At the r2SCAN meta-GGA level, hexagonal ScInS2 (P6_3/mmc, No. 194) shows a magnetic moment of 0.00 μB/atom. At the band alignment in G0W0 (on r2SCAN's bands) level, layered LiRhO2 (0001) shows an ionisation energy by G0W0 of 3.57 eV and an electron affinity by G0W0 at the most stable face of 0.41 eV. According to VASP (PBEsol), GaSb, doped with 10^19.62 cm⁻³ Be, grown at 400 °C with anion share 0.45 has a log10 of the holes per cm³ of 19.62, a log10 of the compensating charge per cm³ of 12.3 and a supersaturation of -0.158 eV. According to r2SCAN meta-GGA, monoclinic Pb8Zn3F22 (P2_1/c, No. 14) has a theoretical least direct gap of 4.65 eV. Experiment gives LaGa2 (P6/mmm) a volume of 23.79 Å³/atom (diffraction). According to r2SCAN meta-GGA, tetragonal LaGa2 (I4_1/amd, No. 141) has a volume of 23.8 Å³/atom. At the r2SCAN+rVV10 level, orthorhombic KSiHS (111) (Pnma, No. 62) shows a surface energy of 0.51 J/m2. At the HSE06 hybrid DFT level, monoclinic Ca4SiN4 (P2_1/c, No. 14) shows a theoretical least direct gap of 2.46 eV. At the an estimate of Eu²⁺'s light (r2SCAN+U ΔSCF and a learned potential's force constants) level, K4Ca(CN2)3 (R-3m) shows an estimated Stokes shift of Eu²⁺ of 0.25 eV and an estimated width of Eu²⁺'s emission band at 300 K of 209 meV. At the r2SCAN+rVV10 level, trigonal Mn2SCl2 (P-3m1, No. 164) shows a formation energy of -1.43 eV/atom. At the r2SCAN+U, scaled to measurement level, langbeinite-type Cs2Mg2Mo3O12 shows an energy of Mn²⁺'s emission from r2SCAN+U of 1.63 eV. According to r2SCAN+rVV10, orthorhombic CaAu2 (Imma, No. 74) has a density of 10.94 g/cm³, a cohesive energy of 4.00 eV/atom and a states at Fermi level of 0.30 per eV per atom. In experiments on BaNH (Fm-3m), the formation enthalpy is -225 kJ/mol (298 K). At the r2SCAN+rVV10 level, orthorhombic BaNH (Cmcm, No. 63) shows a formation energy of -0.79 eV/atom.